Crystal & Space group & Functional & Elastic constant C33 [GPa] & Elastic constant C44 [GPa] & Elastic constant C66 [GPa] & experimental value \\
\hline
tellurobismuthite (Bi2Te3) & - & OFR2 & 20.5 & 13.9 & 23.5 & C33 = 47.68 GPa (single crystal, 300 K, sound velocity), C44 = 27.38 GPa (single crystal, 300 K, sound velocity), C66 = 23.35 GPa (single crystal, 300 K, sound velocity) \\
MnP-type NiSi & - & PBE0 & 262 & 134 & 148 & - \\
half-Heusler NbFeSb & - & BLYP & 269 & 54.8 & 54.8 & - \\
alpha-Ti3SiC2 & - & LAK & 385 & 163 & 147 & - \\
RhAs3 & Im-3 & optB86b-vdW & 232 & 71.2 & 71.2 & - \\
Os & P6_3/mmc & r²SCAN+D3 & 911 & 280 & 281 & C33 = 819.9 GPa (single crystal, 300 K), C44 = 259.2 GPa (single crystal, 300 K), C66 = 268 GPa (single crystal) \\
Bi4Ge3O12 & I-43d & DFT-HSE06 & 109 & 43.1 & 43.1 & C44 = 43.6 GPa (single crystal, 298 K) \\
rock-salt BaO & Fm-3m & vdW-DF3-opt2 & 136 & 34.1 & 34.1 & C44 = 35.5 GPa (single crystal, 293 K, ultrasonic) \\
cubic CdTe & - & optB86b-vdW & 48.9 & 18.1 & 18.1 & C44 = 19.94 GPa (zincblende, 298 K) \\
NaCl-type YbS & - & DFT-PBE & 161 & 38.2 & 38.2 & - \\
scheelite-type BaWO4 & I41/a & BEEF-vdW & 72.7 & 24.8 & 28.6 & - \\
PdCrO2 delafossite & - & optB86b-vdW & 517 & 47.8 & 59.5 & - \\
hcp Mg & P6_3/mmc & rVV10 & 67.8 & 17.6 & 16.5 & C33 = 61.7 GPa (experimental value quoted from the AIP Handbook), C44 = 16.5 GPa (single crystal), C66 = 17 GPa (single crystal) \\
Ti2InC MAX phase & - & r²SCAN+rVV10 & 274 & 96.5 & 120 & - \\
rock-salt TbN & - & SCAN & 356 & 127 & 127 & - \\
α-AgGaO2 & R-3m & DFT (LDA) & 489 & 18.4 & 84.5 & - \\
wurtzite AlN & P6_3mc & r²SCAN0 & 400 & 130 & 141 & C33 = 395 GPa (hexagonal, single crystal, 298 K), C44 = 124 GPa (wurtzite), C66 = 130 GPa \\
ReO3-type ScF3 & - & optB86b-vdW & 245 & 18.5 & 18.5 & - \\
spinel-type K2Zn(CN)4 & - & HSEsol & 26.9 & 3.8 & 3.8 & - \\
α-Ti & P6_3/mmc & optB86b-vdW & 194 & 42.1 & 48.7 & C33 = 181 GPa (hcp), C44 = 46.7 GPa (hcp), C66 = 35 GPa (hcp) \\
rock-salt LaS & - & vdW-DF-cx & 222 & 21.7 & 21.7 & - \\
skutterudite CeOs4P12 & - & DFT-r2SCAN & 371 & 130 & 130 & - \\
Yb2Ti2O7 & Fd-3m & SCAN & 376 & 105 & 105 & - \\
chalcopyrite AgGaS2 & I-42d & optB86b-vdW & 75.0 & 18.1 & 31.3 & C33 = 75.8 GPa (chalcopyrite, Brillouin scattering), C44 = 24.1 GPa (tetragonal, single crystal, 298 K), C66 = 30.8 GPa (chalcopyrite, Brillouin scattering) \\